First-principles data

We ran r2SCAN+D3(BJ)+SOC on tin nitride (I-43d, cubic) and found that its formation energy is 0.17 eV/atom. When SbMnSe3 (C2/m, monoclinic) is calculated with r2SCAN meta-GGA, the largest spin moment on one atom is 3.275 μB. When ZnSn3S4 (R-3m) is calculated with GGA-PBE, the density of states within about 0.2 eV of the Fermi level is 0.040 states/eV per atom. We ran GGA-PBE on ordered PbTe0.25Se0.75 (Pm-3m, cubic) (-3.6% uniaxial strain along [111]) (remark: without LO-TO splitting) and found that its highest zone-center phonon is 102 cm-1. We ran GGA-PBE on NiSr2TeO6 (I4/m, tetragonal) (remark: not the ground state) and found that its volume is 12.8 Å³/atom. In the lab, NiSr2TeO6 (C2/m) shows a volume of 12.33 Å³/atom (diffraction). When InPtK (F-43m, cubic) is calculated with SevenNet-0 (machine-learned potential), the longitudinal speed of sound in a polycrystal is 3.075 km/s, the transverse speed of sound in a polycrystal is 1.655 km/s and the elastic Debye temperature is 181.4 K. We ran GFN1-xTB (tight binding) on ordered Si0.125Ge0.875 (P3m1, trigonal) (-3% uniaxial strain along [0001]) and found that its volume is 23.7 Å³/atom. When AlCrTiC (P-3m1, trigonal) is calculated with WC, the volume is 12.3 Å³/atom. We ran GGA-PBE on Ti4WC5 (R-3m, rhombohedral) (+2.4% uniaxial strain along [0001]) and found that its volume is 10.4 Å³/atom. We ran GGA-PBE on V2YLaO8 (I-4m2, tetragonal) and found that its formation energy is -3.01 eV/atom. We ran CHGNet 0.3.0 (machine-learned potential) on Ti4C3N (R-3m) (+2.4% biaxial strain in the (0001) plane) and found that its volume is 10.3 Å³/atom. We ran MACE-MPA-0 (machine-learned potential) on TiMoCu (F-43m) and found that its formation energy is 0.95 eV/atom. When AlAuI4 (R-3m, rhombohedral) is calculated with PBE+D3(BJ), the lattice constant a is 4.093 Å, the lattice constant c is 38.48 Å, the density is 6.528 g/cm³ and the mean distance to the nearest neighbour is 2.901 Å. When CsH2SbO4 (P21) (-2.25% biaxial strain in the (001) plane) is calculated with GGA-PBE, the electron effective mass is 0.63 m_e. We ran GGA-PBE on CdHgTe2 (P3m1) (-0.5% uniaxial strain along [11-20]) and found that its volume is 37.1 Å³/atom. When GeSi7 (Amm2) (+1% biaxial strain in the (100) plane) is calculated with GGA-PBEsol, the lattice constant a is 3.852 Å, the lattice constant b is 7.813 Å, the lattice constant c is 11.03 Å, the density is 2.693 g/cm³, the mean distance to the nearest neighbour is 2.371 Å and the shortest distance from Si to its first shell of neighbours is 2.366 Å.